Computed values

| Formula | Space group | System | Method | Remark | Calculated E_gap [eV] | experiment |
|---|---|---|---|---|---|---|
| CdC5N4H5Cl3 | P2_1/c, #14 | - | HSE | - | 4.3 | - |
| LiIn(IO3)4 | P-1, #2 | - | HSE | - | 4.7 | band gap 4.27 eV (optical diffuse reflectance) |
| CdAlSbTe | R3m, #160 | - | HSE | - | 1.7 | - |
| InIrO4 | Cmmm, #65 | - | r²SCAN | - | 0.4 | - |
| TlO(OH) | Pmn2_1, #31 | - | DD-RSH-CAM with spin-orbit coupling | - | 1.7 | - |
| K2MgGeTe4 | I-42m | - | HSE | - | 1.2 | - |
| ZnBe2S3 | Fdd2 | - | HSE | - | 4.1 | - |
| K2Zn3Se4 | Ibam, #72 | - | DD-RSH-CAM with spin-orbit coupling | - | 3.7 | K2Zn3Se4 (P2/c): band gap 2.97 eV (powder, diffuse reflectance) |
| Al2Te4O11 | P1 | - | HSE | - | 4.3 | - |
| CuSbTe | C2/m, #12 | - | HSE | - | 0.1 | - |
| RbGaTe2 | I4/mcm | - | HSE | - | 1.5 | - |
| Cu2CdSnTe2Se2 | C2, #5 | - | HSE | - | 0.7 | - |
| pyrochlore Ca2Ta2O7 | - | - | an optimally tuned hybrid with spin-orbit coupling | - | 4.7 | - |
| beta-Pb3V2O8 | - | - | HSE | - | 4.3 | - |
| Tm2Mo2C3 | C2/m | - | r²SCAN | 4f levels left out | 0.0 | - |
| Hf4Zr3C4N4 | C2/m | no spin | r²SCAN | - | 0.0 | - |
| Mg3Al4Mo(HPO4)4(PO4)4·8H2O | P1, #1 | - | PBE0 | - | 3.5 | - |
| CaMg28PdCr2O32 | Fmm2, #42 | - | HSE | - | 2.2 | - |
| Cu72PbSi23 | P-6m2 | - | r²SCAN | - | 0.0 | - |
| BaSn2P2 | R-3m, #166 | - | HSE | - | 0.7 | - |
| Zn2SiSe4 | I-4, #82 | - | G0W0 with spin-orbit coupling | - | 3.1 | - |
| BiAsS3 | Pna2_1, #33 | - | DD-r2SCANH with spin-orbit coupling | - | 1.6 | - |
| PrSbO4 | P2_1/c, #14 | - | HSE | 4f levels left out | 4.1 | - |
| cubic perovskite ThTaN3 | - | - | r²SCAN | - | 0.4 | - |
| RbBC4N4 | I4_1/a, #88 | - | HSE | - | 7.8 | - |
| CaAl2S4 | Imma, #74 | - | DD-RSH-CAM | - | 2.5 | CaAl2S4 (Fddd): optical gap 4.83 eV (at 13 K, by optical absorption, on a single crystal) |
| In2Te2S | Imm2 | - | r²SCAN | - | 1.5 | - |
| Cs4SCl2 | I4_1/amd, #141 | - | DD-r2SCANH with spin-orbit coupling | - | 4.3 | - |
| Hf2ZrN4 | C2/m | - | HSE | - | 1.8 | - |
| hexagonal BaAl2O4 | P63 | - | HSE | - | 5.8 | optical gap 6.5 eV (roughly, at 10 K, by ultraviolet excitation spectroscopy, on a powder) |
| antifluorite Mg2Ge | - | start: r²SCAN | GW (G0W0 from r2SCAN) | - | 0.8 | band gap 0.55 eV (polycrystal, thermal gap, extrapolated to 0 K) |
| Ag3PO4 | P-43n | - | an optimally tuned hybrid with spin-orbit coupling | - | 3.2 | - |